Computed values

compound, symmetry, case, theory, volume [Å³ per atom], measured
Mg₄TaNbN₆, "Cm, No. 8", -, PBEsol, 13.1, -
ZrSn2S6, C2/m, -, BEEF-vdW, 25.5, -
CsH2I, Pmmn, -, PET-OMAD-S (machine-learned potential), 29.3, -
YClBr₂, "C2/m, No. 12", -, LDA, 31.0, -
In₂Sb₂TeSe₅, "Pm, No. 6", -, rVV10, 28.5, -
BiInF₆, "R3̄, No. 148", -, HSE06, 19.8, -
Be₂Zn₄S₅Se, "P3m1, No. 156", -, MACE-MPA-0 (machine-learned potential), 18.9, -
RbCaBr₃, "Pm3̄m, No. 221", -, optB88-vdW, 36.0, -
bismuthinite (Bi₂S₃), "Pnma, No. 62", -, r2SCAN+D3(BJ)-ATM, 25.2, volume = 24.91 Å³/atom (diffraction)
CaZnSn, "P6₃/mmc, No. 194", -, r²SCAN, 25.1, CaZnSn (P63mc): volume = 23.86 Å³/atom (diffraction)
AgLaZnIn₂, "I4̄m2, No. 119", -, PET-MAD-S 1.6 (machine-learned potential), 23.4, -
K₄BeBi₂, "R3̄m, No. 166", -, r2SCAN+SOC, 42.4, -
H₄SnNBr₃, "R3, No. 146", -, GAM, 24.5, -
W2Rh3Zn, P4/mmm, -, PET-OMat-S (machine-learned potential), 14.6, -
NiCrF₆, "R3̄, No. 148", -, HSE06, 12.3, -
BaHOI, "P6₃mc, No. 186", -, PBEsol, 25.3, -
Ag₂ZnSiSSe₃, "Cm, No. 8", -1.6% biaxial strain in the (100) plane, r²SCAN, 22.8, -
Pb₃CdS₂Se₂, "R3m, No. 160", -, r²SCAN, 26.3, -
Cs2KZrOCl5, I4mm, -, HSE06, 31.7, -
BaSrNiGa, "R3m, No. 160", at 2 GPa, HSE03, 31.6, -
CoFCl, P21/m, -, rVV10, 17.2, -
Ga2AlPAs2, I-4m2, +0.8% biaxial strain in the (001) plane, LDA, 21.7, -
ZrGeSb, "P4/nmm, No. 129", +1% uniaxial strain along [001], LDA, 20.3, -
InGa₆Sb₇, "R3m, No. 160", -, r2SCAN+D3(BJ)-ATM, 29.3, -